ordered Sn0.5Ge0.5S2 (space group #10) by PBE+D3(BJ) → lattice constant a 5.766 Å, lattice constant b 3.539 Å, lattice constant c 6.150 Å, density 4.228 g/cm³, mean distance to the nearest neighbour 2.463 Å, β of the conventional cell 90.14 °
hcp Zn (space group P63/mmc), (0001) surface, 21.6 Å film by r²SCAN → work function 4.23 eV; vs lab value: work function 4.26 eV ((0001) face, photoelectric)
4H-PbI2 (space group #186), two-dimensional (2D) nanosheet, 2 layers by PBE+D3(BJ) → cleavage energy 0.20 J/m²
Al5PAs3Sb (space group Cm), (010) surface, 4.1 Å film by GGA-PBEsol → ionization energy 5.62 eV
L12 ScIr3 (space group Pm-3m), (111) surface, 6.7 Å film by GGA-PBEsol → mean distance to the nearest neighbour 2.690 Å, distance between the film's outermost nuclei 4.651 Å, shortest distance between two atoms 2.674 Å
CeGa2Al2 (space group I4/mmm) by GGA-PBE → magnetic moment 0.14 μB per atom
TaNb2CN2 (space group #6) by PET-OMAD-S (machine-learned potential) → bulk modulus 278 GPa
WSeTe (space group P63mc), sheet, 1 layer by rev-vdW-DF2 (remark: doubtful) → electron effective mass 0.39 electron masses
HfTe2 (space group #164), two-dimensional (2D) nanosheet, 1 layer by PBE+D3(BJ) → formation energy -0.68 eV per atom
ordered Al0.5Ga0.5P0.5As0.25Sb0.25 (space group #8), (010) surface, 6.0 Å film by GGA-PBEsol (remark: doubtful: the gap is so narrow that the bands may be crossed or inverted) → calculated smallest direct gap 0.193 eV
NbBiCl (space group #156), two-dimensional (2D) nanosheet, 4 layers by SCAN → calculated band gap 0.00 eV
Ge10SiCP12, sheet by GGA-PBEsol → energy of mixing from Ge5SiP6 and Ge5CP6 as such sheets -7.080 meV/atom
ordered InGa0.5Al0.5O3 (space group #187), neutral Al-on-In antisite defect (AlIn), 40-atom cell by HSE06@PBE → calculated widest gap near the Fermi level 3.334 eV, calculated gap between filled and empty levels 3.334 eV
MgSnN2 (space group #156), (11-20) surface, 3.5 Å film by GGA-PBE → ionization energy 5.53 eV
TiNbO4 (space group #31) by GGA-PBEsol → density of states within about 0.4 eV of the Fermi level 0.423 states/eV per atom
BiSbTe3 (space group #11), two-dimensional (2D) nanosheet, 2 layers by PBE+D3(BJ) → calculated band gap 0.47 eV
hP12-WB2, neutral vacant B site (VB) (site 1 of 3), 48-atom cell by revTPSS → density of states within about 0.4 eV of the Fermi level 0.299 states/eV per atom
Ba2SbVO6 (space group Pm) by revPBE → volume 19.1 Å³ per atom
WC-type MoC, (11-20) surface, 7.2 Å film by r²SCAN → work function 4.26 eV; vs lab value: MoC (phase not stated): work function 3.8 eV
SnBiSbSe4, Ge substituting for Bi in a sheet, 1 in 4 by GGA-PBEsol → substitution energy 0.67 eV
Na2MnCl4 (space group #55), neutral vacant Cl site (VCl) (4-fold site), 28-atom cell by GGA-PBEsol → largest shift of a host atom 0.668 Å
cubic Mg2Ge, neutral vacant Ge site (VGe), 24-atom cell, Mg-rich by AM05 (remark: doubtful: it includes the strain energy of another functional's geometry) → formation energy 1.61 eV
ordered Si0.25Ge0.75SSe (space group #1) by GGA-PBEsol → electron effective mass 0.53 electron masses
Nb4AsP3 (space group C2), neutral As-on-Nb antisite (site 2 of 3), 32-atom cell by AM05 → density of states within about 0.4 eV of the Fermi level 0.374 states/eV per atom
CuNiSn8 (space group #21) by GGA-PBE → density of states within about 0.4 eV of the Fermi level 0.410 states/eV per atom
rock-salt NaBr (space group Fm-3m), (110) surface, 6.4 Å film by GGA-PBE → electron affinity 2.42 eV; vs lab value: NaBr (Fm-3m): electron affinity 0.4 eV (experimental parameter quoted from the review by Poole et al.)
Ti4Ru5Ni (space group #123), Fe substitutional on Ru (FeRu) (next to 4 Ni, 6 Ru and 4 Ti), 20% Fe by GGA-PBE → density of states within about 0.4 eV of the Fermi level 0.638 states/eV per atom, spin polarisation near the Fermi level -30.91 %, net spin moment of the cell 2.668 μB, largest spin moment on one atom 2.218 μB
cubic BaZrO3, Fe substitutional on Zr (FeZr), 25% Fe by GGA-PBE → net spin moment of the cell 4.001 μB, largest spin moment on one atom 3.321 μB
AuGa (space group #62), (010) surface, 7.5 Å film by GGA-PBE → surface energy 0.75 J/m²
CdI2-type MgI2 (space group #164), two-dimensional (2D) nanosheet, 2 layers by GLLB-SC → hole mass (harmonic mean over directions) 0.710 m_e
In2Al3GaN6 (space group #1) by GGA-PBEsol → Vickers hardness (empirical estimate) 13.92 GPa, longitudinal speed of sound in a polycrystal 7.491 km/s, transverse speed of sound in a polycrystal 4.158 km/s, elastic Debye temperature 601.4 K
thorutite (ThTi2O6), (010) surface, 3.8 Å film by MACE-MPA-0 (machine-learned potential) → surface energy 0.62 J/m²